Calculated properties

## HfZrTi2O8 [Pm], +2% strain along [001], no Poisson relaxation
DFT-PBEsol results
CBM effective mass: 1.03 m_0

## Hf3TaTi2N6 [C2/m]
optB88-vdW results
volume: 10.8 Å³ per atom

## Ni5Se8 [C2/m]
DFT-PBE results
E_form: -0.28 eV atom⁻¹

## Ru4HgPb [P-6m2]
SCAN results
D(E) averaged from about 0.2 eV below to about 0.2 eV above EF: 0.863 states/eV per atom
spin polarisation in the vicinity of the Fermi level: -16.27 %
maximum local spin moment: 1.505 μB

## Ag8S [Immm], Imm2 before geometry optimization
DFT-r2SCAN results
E_form: 0.14 eV atom⁻¹

## InAlO3 [R32]
DFT-PBEsol results
E_form: -2.30 eV atom⁻¹

## Ba2OsAlO6 [Fm-3m]
DFT (LDA) results
remark: not the ground state; doubtful: it includes the strain energy of another functional's geometry
E_form: -2.64 eV atom⁻¹

## Si2Sb2O [I4/mmm]
DFT-PBEsol results
theoretical electronic band gap: 0.00 eV

## aluminium [Cmcm]
TPSS results
remark: doubtful: it includes the strain energy of another functional's geometry
structural energy difference ΔE relative to the fcc phase: 109.9 meV per atom

## germanium(II) selenide, isolated sheet, uniaxial strain of +6% parallel to the shortest primitive vector
DFT-PBEsol results
E_strain: 18.04 meV per atom
in-plane uniaxial stress (+ tensile, − compressive): 2.414 N/m

## TiNbGe4 [F222], at 10 GPa
DFT-r2SCAN results
volume: 15.0 Å³ per atom

## CdZnO2 [P3m1], +1% biaxial strain in the (0001) plane
DFT-r2SCAN results
theoretical electronic band gap: 0.38 eV

## Bi2ScAlO6 [P4/mmm]
DFT-PBEsol results
volume: 11.8 Å³ per atom

## Ge2As2Te5 [P-3m1], +1.5% strain along [11-20], no Poisson relaxation
DFT (LDA) results
E_strain: 1.926 meV per atom
uniaxial stress (tension positive): 1.631 GPa

## C14 Laves phase TiFe2 [P63/mmc], +3% uniaxial strain along [11-20]
RPBE results
total magnetic moment per atom: 0.62 Bohr magnetons per atom

## SnSi4Ge5 [I-4m2], +0.5% uniaxial strain parallel to [110]
DFT-PBEsol results
remark: doubtful: the gap is so narrow that the bands may be crossed or inverted
theoretical smallest direct gap: 0.116 eV

## Ga3N2Sb [P3m1]
DFT-PBEsol results
volume: 15.7 Å³ per atom

## Mn3Cu3ZnAl5 [P4mm], +1.6% uniaxial strain along [100], other dimensions held
DFT-PBEsol results
D(E) averaged from about 0.4 eV below to about 0.4 eV above EF: 0.459 states/eV per atom
spin polarisation in the vicinity of the Fermi level: -21.23 %
maximum local spin moment: 2.331 μB
E_strain: 2.201 meV per atom
uniaxial stress (tension positive): 3.550 GPa

## PbSnHf2O6 [P4/mmm], at 6 GPa
DFT-PBEsol results
cell length a: 4.059 Å
c lattice constant: 8.118 Å
mass density: 9.672 g/cm³
average nearest-neighbor distance: 2.196 Å
shortest Sn–X distance (X in the first shell): 2.863 Å
distance from Sn to its farthest first-shell neighbor: 2.870 Å

## lead monoselenide, isolated sheet, uniaxially strained in-plane by +1%, normal to a shortest lattice vector
DFT (LDA) results
EA: 3.56 eV

## MgSeO4 [Cmcm]
LAK results
remark: doubtful: it includes the strain energy of another functional's geometry
E_form: -1.65 eV atom⁻¹
experimental value: MgSeO4 (phase not stated): formation enthalpy -968.51 kJ/mol (298 K)

## TiV2RuO6 [R3]
DFT (LDA) results
total magnetic moment per atom: 0.40 Bohr magnetons per atom

## EuGe2-type barium silicide, -1.5% equibiaxial strain in (0001)
PET-MAD-S 1.6 (machine-learned potential) results
remark: without LO-TO splitting
highest optical phonon frequency at Γ: 435 cm⁻¹
experimental value: BaSi2 (orthorhombic, Pnma): highest zone-centre phonon 486 cm⁻¹ (film, Raman microscopy)

## GaAlO3 [R3c], -1% equibiaxial strain in (0001)
DFT-PBE results
remark: doubtful
average of the two in-plane principal stresses (tension taken as positive): -4.977 GPa